SnGe2N4 [P21/m], neutral Sn vacancy, 28-atom cell by DFT-HSE06 => computed largest gap near EF 1.417 eV, computed ε(lowest unoccupied) − ε(highest occupied) 1.417 eV, net magnetic moment of the simulation cell (spin only) 4 μB, largest local spin magnetic moment μ_spin 0.651 μB
monoclinic BiSSb3Te5 [Cm, no. 8] by r2SCAN+D4 => computed largest gap near EF 0.330 eV, computed ε(lowest unoccupied) − ε(highest occupied) 0.330 eV
orthorhombic ordered Mg0.875Zn0.125O [Cmmm, no. 65] by DFT-PBE => computed largest gap near EF 3.841 eV, computed ε(lowest unoccupied) − ε(highest occupied) 3.841 eV
monoclinic CrKP2S7 [C2, no. 5], neutral S vacancy (site 4 of 4), 33-atom cell by DFT-PBE => computed largest gap near EF 1.093 eV, computed ε(lowest unoccupied) − ε(highest occupied) 1.093 eV
monoclinic AsGa6P5 [Cm, no. 8] by PBE+D3(BJ) => computed largest gap near EF 0.674 eV, computed ε(lowest unoccupied) − ε(highest occupied) 0.674 eV
GaAl3N4 [Pm], neutral Al-on-Ga antisite, 32-atom cell by HSE06@PBE => computed largest gap near EF 4.812 eV, computed ε(lowest unoccupied) − ε(highest occupied) 4.812 eV; vs expt.: Al0.75Ga0.25N (alloy, wurtzite, P63mc): band gap = 5.25 eV (film, 300 K, deep-UV photoluminescence)
orthorhombic ordered Sn0.5Si0.5O2 [Cmmm, no. 65], Si-site B, 1 in 4 by DFT-PBEsol => computed largest gap near EF 1.702 eV, computed ε(lowest unoccupied) − ε(highest occupied) 0.000 eV
tetragonal Ba3S5Sn [I4/mcm, no. 140] by DFT-PBEsol => computed largest gap near EF 1.577 eV, computed ε(lowest unoccupied) − ε(highest occupied) 1.577 eV
rorisite (CaFCl) [P4/nmm] by DFT-r2SCAN => computed largest gap near EF 6.294 eV, computed ε(lowest unoccupied) − ε(highest occupied) 6.294 eV
rhombohedral AlAs2B [R3m, no. 160], neutral As vacancy (next to 1 B), 28-atom cell by DFT-PBE => computed largest gap near EF 0.403 eV, computed ε(lowest unoccupied) − ε(highest occupied) 0.044 eV
trigonal ordered W0.75Mo0.25S1.75Se0.25 [P3m1, no. 156] by PBE0@PBE => computed largest gap near EF 1.881 eV, computed ε(lowest unoccupied) − ε(highest occupied) 1.881 eV
cubic ordered Sc0.25Al0.75N [Pm-3m, no. 221], neutral interstitial H atom, 32-atom cell by PW91 => computed largest gap near EF 2.090 eV, computed ε(lowest unoccupied) − ε(highest occupied) 0.000 eV
rhombohedral ordered Cd0.5Zn0.5Te [R3m, no. 160], Cd-site Al, 14.3% Al by DFT-r2SCAN => computed largest gap near EF 1.304 eV, computed ε(lowest unoccupied) − ε(highest occupied) 0.000 eV
monoclinic ordered KTa0.5Nb0.5O3 [Pm, no. 6], neutral O vacancy (site 4 of 5), 30-atom cell by HSEsol (remark: doubtful: the moment doesn't fit the electron count, so bands are partly filled on this k-mesh) => computed largest gap near EF 2.574 eV, computed ε(lowest unoccupied) − ε(highest occupied) 0.000 eV, net magnetic moment of the simulation cell (spin only) 0.500 μB, largest local spin magnetic moment μ_spin 0.088 μB; vs expt.: undoped KTa0.5Nb0.5O3 (alloy): band gap = 3.6 eV
rhombohedral ordered Sr0.5Ca0.5S0.5Te0.5 [R3m, no. 160], neutral antisite Sr on the Ca sublattice, 28-atom cell by PBE0@PBE => computed largest gap near EF 3.074 eV, computed ε(lowest unoccupied) − ε(highest occupied) 3.074 eV
rhombohedral indium gallium zinc oxide [R3m, no. 160], neutral interstitial H atom, 28-atom cell by DFT-PBEsol => computed largest gap near EF 1.119 eV, computed ε(lowest unoccupied) − ε(highest occupied) 0.000 eV; vs expt.: undoped InGaZnO4 (R-3m): band gap = 3.27 eV (powder, optical gap)